Calculated properties

| Compound | Symmetry | Case | Functional | Remark | Computed band gap [eV] | observed |
|---|---|---|---|---|---|---|
| tetragonal Li4SO | P4/mmm | - | HSE06 | - | 3.80 | - |
| Ruddlesden-Popper strontium orthotitanate | - | (001) slab, 6.3 Å slab | TPSS | - | 2.06 | bulk Sr2TiO4 (I4/mmm): band gap = 3.52 eV (powder, 295 K, diffuse reflectance) |
| tetragonal CaCu8As4 | I4/m | (101) slab, 10.7 Å slab | r²SCAN | - | 0.00 | - |
| trigonal Nb4W3Mo2 | P-3m1 | (10-10) slab, 3.9 Å slab | HSE06 | - | 0.00 | - |
| Mg3MnO4 | I4/mmm | (100) surface, 10.6 Å film | HSE06 | not the ground state | 1.62 | - |
| monoclinic Y2OBr2 | C2/m | isolated sheet, 2 layers thick | r2SCAN+D3(BJ) | doubtful: the gap is so narrow that the bands may be crossed or inverted | 0.12 | - |
| rhombohedral RaSnF6 | R-3 | (11-20) slab, 7.6 Å slab | HISS+SOC | - | 8.79 | - |
| orthorhombic V3W2Mo3 | Immm | (010) slab, 10.9 Å slab | r2SCAN+SOC | - | 0.00 | - |
| monoclinic Hf4ZrC2N3 | C2/m | - | HSE06 | - | 0.00 | - |
| orthorhombic CaMg2Rh | Pnma | (010) slab, 11.7 Å slab | HISS | - | 0.00 | - |
| orthorhombic Ti6Ru5Ir | Immm | (001) slab, 6.5 Å slab | MS-PBEl | - | 0.00 | - |
| monoclinic Na2ZnPH | P2_1/m | (100) slab, 12.0 Å slab | HISS | - | 1.77 | - |
| monoclinic PbSiGe16C2 | Pm | - | GGA-PBEsol | - | 0.00 | - |
| tetragonal Ir5InAl4 | P4/mmm | (101) slab, 8.8 Å slab | HSE06 | - | 0.00 | - |
| ZrOTe | P4/nmm | sheet, 1 layer | r2SCAN+D3(BJ) | - | 1.00 | - |
| rhombohedral Ta2Cr2O11 | R-3m | isolated sheet, thickness 1 layer | LDA+U | - | 1.93 | - |